DFT results

When InI (Fm$\bar{3}$m) is calculated with DFT (r2SCAN), the volume per atom is 42.4 Å³ per atom. Experiment gives InI (Cmcm) a volume of 37.20 Å³/atom (diffraction).